Simulation summary

1. BiPSe3 in P21/m, on the lattice of BiAsSe3: DFT-HSE06 calculated smallest valence-to-conduction band gap at the same k-point 1.074 eV, harmonic average of the effective mass of holes over crystal directions 0.404 mₑ
2. GeCl3 in No. 148: rev-vdW-DF2 calculated smallest valence-to-conduction band gap at the same k-point 3.269 eV
3. BaIn2O4 in No. 11, under biaxial strain of -1.6% in the (100) plane: vdW-DF calculated smallest valence-to-conduction band gap at the same k-point 2.567 eV; vs measured: unstrained BaIn2O4 (monoclinic, P21/c): band gap 2.8 eV (powder, diffuse reflectance)
4. HfTi2GeO8 in No. 65, in the unit cell of HfSn2GeO8: MS2 calculated smallest valence-to-conduction band gap at the same k-point 1.966 eV